ordered Ga0.2Al0.8P in Imm2 by DFT (PBE) => volume 20.9 Å³ per atom
Re3MoO12 in Im-3m, neutral point defect V(O) (next to 1 Mo and 1 Re), calculated in a cell of 32 atoms by DFT-LDA (remark: doubtful) => density of states within about 0.4 eV of the Fermi level 0.251 states/eV per atom
Al3Ni(111) in Pm-3m, 11.1 Å thick layer by r²SCAN+rVV10 => work function 4.17 eV
RuCoNi2Si8 in P4/mmm by DFT (PBE) => lattice constant a 5.511 Å, lattice constant c 5.402 Å
barium dihydride (BaH2) in Pnma, (010) face, 4.1 Å thick layer by r2SCAN meta-GGA => electron affinity 1.21 eV
arsenic(III) selenide (As2Se3) in P21/c, two-dimensional structure, layer count 2 by HSE06@PBE => theoretical smallest direct gap 2.013 eV [lab value: bulk As2Se3 (phase not stated): smallest direct gap = 2.2 eV (single crystal, optical absorption and photoconduction)]
CdHg2Zn2Te5 in Imm2, neutral Te vacancy (next to 4 Zn), 30-atom cell, from the pure elements by DFT-LDA (remark: doubtful: it includes the strain energy of another functional's geometry) => defect formation energy 3.34 eV
Al2S3 in R-3c by B3LYP => theoretical widest gap near the Fermi level 3.866 eV, theoretical gap between filled and empty levels 3.866 eV [lab value: Al2S3 (P61): band gap = 4.1 eV]
InGaPSb(11-20) in R3m, 8.4 Å thick layer by PBE+D3(BJ) => ionization potential 4.79 eV
rock-salt magnesia, point defect Li(Mg), 1-in-16 replacement by r2SCAN meta-GGA => substitution energy 3.80 eV
TiMo2TaS8 in Pmm2, neutral point defect V(Mo) (site 2 of 2), calculated in a cell of 24 atoms by r2SCAN meta-GGA => density of states within about 0.4 eV of the Fermi level 0.482 states/eV per atom
NbWS4 in P-6m2, neutral point defect W(Nb), supercell size: 24 atoms, reference: pure elements by PBE+D3(BJ) => defect formation energy 0.54 eV
ordered Ge0.5Si0.5O2(100) in Pmn21, 5.6 Å thick layer by HSE06@PBE => theoretical smallest direct gap 4.787 eV
PtNi2, (001) surface slab, roughly 12 Å in thickness, a {110} face of the cubic parent, outermost nickel substituted with palladium by DFT (PBEsol) => density of states within about 0.2 eV of the Fermi level 1.548 states/eV per atom, spin polarisation near the Fermi level -47.59 %, largest spin moment on one atom 0.745 μB
LaPtNiSi2(100) in I4mm, 8.3 Å thick layer by WC => density of states within about 0.2 eV of the Fermi level 0.567 states/eV per atom
TiVO4 in Cmmm, (100) surface, 12.9 Å film by r2SCAN meta-GGA => net moment 0.17 μB per atom
HfWN2 in P-6m2 by SevenNet-l3i5 (machine-learned potential) => shear modulus (Hill average) 102.0 GPa, Young's modulus (Hill average) 280.6 GPa, elastic constant C11 495.5 GPa, elastic constant C12 318.9 GPa, elastic constant C13 285.8 GPa, elastic constant C33 598.6 GPa
ordered WS0.5Se1.5 in P3m1, point defect Te(S), 1-in-4 replacement by PBE+D3(BJ) => substitution energy 1.32 eV
wurtzite mercuric selenide(11-20), 8.7 Å thick layer by DFT (PBE) => ionization potential 5.41 eV [lab value: HgSe (F-43m): ionisation energy = 5.8 eV (photoelectric threshold)]
Ti4Co7Ge6 in Im-3m, Cu substituting for Co (6-fold site), 1 in 14 by DFT (PBE) (remark: doubtful) => density of states within about 0.4 eV of the Fermi level 0.792 states/eV per atom
lutetium(III) oxide (Lu2O3) in R-3c by DFT (PBEsol) => volume 13.4 Å³ per atom [lab value: Lu2O3 (I213): volume = 14.02 Å³/atom (diffraction)]
Zn6Al3GaO12 in Pm by DFT (PBE) => density 5.008 g/cm³, mean distance to the nearest neighbour 1.952 Å, lattice constant a 5.487 Å, lattice constant b 3.168 Å, lattice constant c 14.14 Å, β of the conventional cell 97.44 °
elemental silver (Ag), (001) surface slab, ≈8 Å thick, Ag → Co substitution at the outermost Ag sites by DFT (PBEsol) => work function 4.53 eV
hexagonal nickel(II) selenide(10-10) in P63/mmc, 9.5 Å thick layer by r2SCAN meta-GGA => surface energy 0.53 J/m²